First-principles data

crystal; symmetry; system; experimental value; functional; remark; result
trigonal Sr₃As₂; P3̄m1; on the lattice of Sr3P2; -; DFT-PBEsol; -; "average nearest-neighbor distance ⟨dNN⟩ 3.060 angstrom; As-site bond length averaged over the 8 nearest neighbours 3.171 angstrom"
orthorhombic PNO; I2₁2₁2₁; -; -; DFT-PBEsol; -; average volume per atom 12.6 Å³/atom
hexagonal Hf₄N₂AsTe; P6̄m2; -; -; optB88-vdW; -; average volume per atom 16.3 Å³/atom
SnPbSi2Se6; P312; -; -; rVV10; -; incompressibility 25 GPa
rhombohedral Ba₃SnS₄O; R3m; -; -; DFT-r2SCAN; -; formation energy per atom -1.93 eV/atom
tetragonal ordered Mg₀.₄Cd₀.₆Te; I4̄m2; +1.6% uniaxial strain along [100]; -; PET-OMat-S (machine-learned potential); -; average volume per atom 35.8 Å³/atom
orthorhombic GaAlSe₃; Cmc2₁; -; -; HSE06+D3(BJ); -; directionally averaged hole effective mass (harmonic mean) 0.546 mₑ
trigonal KInMoWO₈; P3m1; -; -; DFT-r2SCAN; -; "mean high-frequency relative permittivity 2.884; n∞ (orientational average) 1.698; optical birefringence (extraordinary minus ordinary) -0.046"
monoclinic Ba₂AgAuO₄; C2/m; +1.12% shear strain between [100] and [001]; -; LAK; -; calculated Eg (direct) 1.445 eV
orthorhombic La₂Ir₂Ni; Immm; +3% biaxial strain in the (001) plane; -; PET-OMat-S (machine-learned potential); without LO-TO splitting; ω_max(Γ) 186 cm^-1
rhombohedral KTlPb₂Cl₆; R3; +3% biaxial strain in the (10-10) plane, other dimensions held; -; DFT-HSE06; -; calculated bandgap energy 3.95 eV
hexagonal Mg₂TaAlB₈; P6/mmm; -; -; AM05; -; average volume per atom 9.1 Å³/atom
monoclinic ZnN₆; P2₁/c; +2% biaxial strain in the (001) plane; ZnN6 (P21/c): a = 3.459, b = 16.261 Å (experimental cell quoted from ICSD 430428, on the paper's own axes); r2SCAN+D3(BJ); -; "a 3.509 angstrom; unit cell dimension b 16.42 angstrom; c 7.193 angstrom; mass per unit volume 2.584 g/cm^3; average nearest-neighbor distance ⟨dNN⟩ 1.280 angstrom; minimum first-shell coordination distance d_min of Zn 1.989 angstrom"
1T-PdSe2; P-3m1; at 5 GPa; PdSe2 (orthorhombic puckered pentagonal layered, Pbca) at ambient pressure: highest zone-centre phonon = 271.5 cm⁻¹ (300 K, Raman); PET-MAD-S 1.6 (machine-learned potential); without LO-TO splitting; ω_max(Γ) 243 cm^-1
tetragonal RuRh₃Ga₄; P4/mmm; -; -; DFT-r2SCAN; -; "300 K lattice-scattering resistivity in the basal plane 10.05 μΩ-cm; 300 K lattice-scattering resistivity along c 10.34 μΩ-cm; electron-phonon mass enhancement parameter λ 0.249; mean free path of electrons at room temperature 21.62 nm"
rhombohedral Ge₉C; R3m; +1.6% uniaxial strain along [0001]; -; DFT-HSE06; -; "DOS within ~0.2 eV of EF 0.052 states/eV per atom; strain energy 2.913 meV atom⁻¹; tension-positive uniaxial stress 2.789 GPa"